Hf5Rh4Cu in P4/mmm / DFT-r2SCAN / calculated bandgap 0.0 eV
LaZr2Zn9 in R-3m / DFT-r2SCAN / avg. Bader charge (La) 1.34 e / avg. Bader charge (Zr) 1.20 e / avg. Bader charge (Zn) -0.42 e
Sr2CrO4 in Pnma / DFT-HSE06 / calculated lowest direct bandgap 3.08 eV; vs experimental value: Sr2CrO4 (I4/mmm): band gap 0.3 eV (film, in-plane optical conductivity)
V4Cr3Co in Pmmm / DFT-r2SCAN / E_form 0.0 eV/atom